Computed values

## Nb3C2 in R-3c, on the lattice of Zr3C2
HSE06 results
calculated band gap: 0.00 eV

## Ba2ZnTe2F2 in P-4m2, no. 115
r2SCAN results
volume: 26.8 Å³/atom

## SbAlO3 in R3m, no. 160
AFQMC results
cohesive energy: 5.219 eV/atom

## SrNiAgSi2 in F222
AM05 results
volume: 17.7 Å³/atom

## Mg3HgTe4 in P-43m, no. 215, at 2 GPa
rSCAN results
calculated smallest direct gap: 1.727 eV

## Y2CoRu3P4 in C222, no. 21, +2% biaxial strain in the (001) plane
HSE06 results
volume: 15.3 Å³/atom

## MoNi4 in I4/m, no. 87, +1.5% biaxial strain in the (001) plane
LDA results
volume: 11.0 Å³/atom
experiment: unstrained MoNi4 (I4/m): volume 11.66 Å³/atom (diffraction)

## Na2ZnSnSe2S2 in C2, no. 5
r²SCAN+D3(BJ) results
remark: doubtful: it includes the strain energy of another functional's geometry
energy of mixing from Na2ZnSnS4 and Na2ZnSnSe4 in the I-42m structure: 1.625 meV/atom

## HfWO5 in Amm2, no. 38
r2SCAN results
remark: doubtful: the gap is so narrow that the bands may be inverted
hole mass (harmonic mean over directions): 2.843 m_e

## Cd2TiSe2S2 in Fmm2
PET-OMAD-S (machine-learned potential) results
bulk modulus: 23 GPa

## MgCd3SeTe3 in Pmm2, no. 25, -1% uniaxial strain along [010]
PBEsol results
volume: 32.1 Å³/atom

## Zn2GaAl3O8 in R-3m, no. 166, +2.4% biaxial strain in the (0001) plane
r2SCAN results
strain normal to the (0001) plane: -1.341 %

## KBiSeTe in R3m, no. 160
HSE06 results
calculated band gap: 1.75 eV

## Ta2CoAl3 in R-3m, no. 166
PBEsol+DMFT results
largest lasting moment of a d shell in the paramagnet: 0.254 μB
largest instantaneous moment of a d shell: 1.402 μB
mass enhancement of the quasiparticles: 1.196

## RbLiZrF6 in P312, no. 149
MS-PBEl results
volume: 18.4 Å³/atom

## VNO2F6 in Cmmm, no. 65, at 4 GPa
r²SCAN+D3(BJ) results
remark: doubtful
lattice constant b: 6.231 Å
shortest distance from N to its first shell of neighbours: 1.113 Å
longest distance from N to its first shell of neighbours: 1.113 Å
change in volume: -11.94 %